Computed values

## IrMoO5 (Amm2)
DFT-PBE results
cell length a: 3.775 Å
b: 3.936 Å
c-axis lattice parameter: 12.46 Å
volumetric mass density: 6.606 g/cm3
mean nearest-neighbour distance: 1.894 Å
minimum first-shell distance around O: 1.783 Å

## Sr2HfFeO6 (Fm-3m), spins ferromagnetic
DFT-PBE results
cell length a: 7.908 Å
volumetric mass density: 6.791 g/cm3
mean nearest-neighbour distance: 2.091 Å

## HfNbP2 (P-6m2), -0.75% uniaxial strain along [1-100]
DFT-PBEsol results
cell length a: 3.572 Å
c-axis lattice parameter: 11.98 Å
volumetric mass density: 8.324 g/cm3
mean nearest-neighbour distance: 2.510 Å
minimum first-shell distance around P: 2.455 Å
maximum first-shell P–neighbour separation r_max: 2.651 Å

## Hf6CN5 (C2/m), +1.6% uniaxial strain along [100]
DFT-r2SCAN results
cell length a: 14.22 Å
b: 3.195 Å
c-axis lattice parameter: 6.398 Å
volumetric mass density: 13.56 g/cm3
mean nearest-neighbour distance: 2.250 Å
minimum first-shell distance around Hf: 2.244 Å

## Nb4SSe7 (P3m1)
PBE+D3(BJ) results
cell length a: 3.403 Å
c-axis lattice parameter: 24.34 Å
volumetric mass density: 6.506 g/cm3
mean nearest-neighbour distance: 2.568 Å
minimum first-shell distance around Nb: 2.469 Å
maximum first-shell Nb–neighbour separation r_max: 2.600 Å

## SnGe2Te3 (P-3m1), +4.5% uniaxial strain along [11-20]
DFT-PBEsol results
cell length a: 4.286 Å
c-axis lattice parameter: 10.31 Å
volumetric mass density: 6.393 g/cm3
mean nearest-neighbour distance: 2.991 Å
minimum first-shell distance around Ge: 2.964 Å
maximum first-shell Ge–neighbour separation r_max: 3.009 Å

## WMoTe4 (P-6m2)
rev-vdW-DF2 results
cell length a: 3.549 Å
c-axis lattice parameter: 14.11 Å
volumetric mass density: 8.526 g/cm3
mean nearest-neighbour distance: 2.741 Å
minimum first-shell distance around Mo: 2.738 Å
maximum first-shell Mo–neighbour separation r_max: 2.738 Å

## SnGeSe4 (I-4), +0.75% biaxial strain in the (001) plane
DFT-PBE results
cell length a: 6.237 Å
c-axis lattice parameter: 9.949 Å
volumetric mass density: 4.352 g/cm3
mean nearest-neighbour distance: 2.427 Å
minimum first-shell distance around Sn: 2.588 Å
maximum first-shell Sn–neighbour separation r_max: 2.588 Å

## Cu2Cr3NbO8 (P63mc)
PBE+U results
cell length a: 6.048 Å
c-axis lattice parameter: 9.813 Å

## Zn4SbB3O10 (Cm)
DFT-PBE results
cell length a: 8.001 Å
b: 16.38 Å
c-axis lattice parameter: 3.405 Å
volumetric mass density: 4.436 g/cm3
mean nearest-neighbour distance: 1.584 Å
∠(a, c) of the conventional cell: 105.1 degrees

## spinel ZnGa2O4 (Fd-3m)
DFT-PBE results
cell length a: 8.453 Å
volumetric mass density: 5.913 g/cm3
mean nearest-neighbour distance: 2.005 Å
measured: a = 8.34 Å (H1_1 (spinel type), diffraction), density 6.1544 g/cm³

## ErHF (F-43m), at 12 GPa
DFT-PBE results
cell length a: 5.262 Å
volumetric mass density: 8.537 g/cm3
mean nearest-neighbour distance: 2.279 Å
average distance from the Er site to its 8 nearest neighbors: 2.279 Å

## YCo5 (P6/mmm)
DFT-PBEsol results
cell length a: 4.838 Å
c-axis lattice parameter: 3.897 Å
volumetric mass density: 8.063 g/cm3
mean nearest-neighbour distance: 2.463 Å
minimum first-shell distance around Y: 2.793 Å
maximum first-shell Y–neighbour separation r_max: 3.106 Å
measured: a = 4.935, c = 3.955 Å (CaCu5 type), density 7.6 g/cm³ (X-ray density)

## CoNi3Si4 (Pm), +3% uniaxial strain along [010]
DFT-PBE results
cell length a: 5.121 Å
b: 3.352 Å
c-axis lattice parameter: 5.652 Å
volumetric mass density: 5.944 g/cm3
mean nearest-neighbour distance: 2.278 Å
minimum first-shell distance around Co: 2.262 Å

## Ga4PAs3 (I-42m)
DFT-PBE results
cell length a: 5.685 Å
c-axis lattice parameter: 11.37 Å
volumetric mass density: 4.832 g/cm3
mean nearest-neighbour distance: 2.432 Å

## Mg2ZnO3 (P-3m1), -2% uniaxial strain along [0001]
DFT-PBEsol results
cell length a: 3.010 Å
c-axis lattice parameter: 7.162 Å
volumetric mass density: 4.787 g/cm3
mean nearest-neighbour distance: 2.099 Å
minimum first-shell distance around O: 2.090 Å
maximum first-shell O–neighbour separation r_max: 2.129 Å

## GaAlNSb (Pmm2)
DFT-r2SCAN results
cell length a: 3.197 Å
b: 4.012 Å
c-axis lattice parameter: 5.740 Å
volumetric mass density: 5.243 g/cm3
mean nearest-neighbour distance: 2.135 Å

## Co6Cd4B (P63/mmc)
DFT-PBE results
cell length a: 5.291 Å
c-axis lattice parameter: 13.34 Å

## TaWCo6 (P-6m2)
DFT-PBEsol results
cell length a: 5.080 Å
c-axis lattice parameter: 4.078 Å
volumetric mass density: 13.09 g/cm3
mean nearest-neighbour distance: 2.461 Å
minimum first-shell distance around Co: 2.409 Å
maximum first-shell Co–neighbour separation r_max: 2.671 Å

## TiPdGe (P-62m), -2% biaxial strain in the (0001) plane
DFT-PBEsol results
cell length a: 6.427 Å
c-axis lattice parameter: 3.779 Å
volumetric mass density: 8.363 g/cm3
mean nearest-neighbour distance: 2.521 Å
minimum first-shell distance around Ti: 2.678 Å
maximum first-shell Ti–neighbour separation r_max: 3.007 Å
measured: unstrained TiPdGe (P-62m): a = 6.603, c = 3.7 Å (293 K, diffraction)

## NdV4Mn3O12 (C2/m)
PBE+U results
cell length a: 10.68 Å
b: 7.665 Å
c-axis lattice parameter: 7.528 Å
∠(a, c) of the conventional cell: 134.8 degrees

## Cs2Rb2Cl3Br (P4mm)
DFT-PBE results
cell length a: 5.874 Å
c-axis lattice parameter: 8.329 Å
volumetric mass density: 3.600 g/cm3
mean nearest-neighbour distance: 3.561 Å
minimum first-shell distance around Cl: 3.522 Å
maximum first-shell Cl–neighbour separation r_max: 4.331 Å

## TaNbO5 (Pm), +1% uniaxial strain along [001]
DFT (LDA) results
cell length a: 3.789 Å
c-axis lattice parameter: 6.779 Å
volumetric mass density: 6.299 g/cm3
maximum first-shell O–neighbour separation r_max: 2.230 Å
⟨ε_⊥⟩: -0.397 %

## CaCoNbO5 (C2/c)
PBE+U results
cell length a: 6.708 Å
b: 9.245 Å
c-axis lattice parameter: 7.535 Å
∠(a, c) of the conventional cell: 113.4 degrees